{"formula": "Ag2VPO6", "sg": "C2/m", "case": "+2% biaxial strain in the (010) plane", "xc": "v2-sregTM", "computed minimum direct energy gap [eV]": 2.038}
{"formula": "α-lithium oxide", "case": "[110] axis strained uniaxially by +2.4%", "xc": "DFT (PBEsol)", "remark": "without LO-TO splitting", "maximum zone-center phonon frequency (no LO-TO splitting) [cm^-1]": 539, "observed": "unstrained Li2O (antifluorite, Fm-3m): highest zone-centre phonon = 520 cm⁻¹ (powder, Raman spectroscopy)"}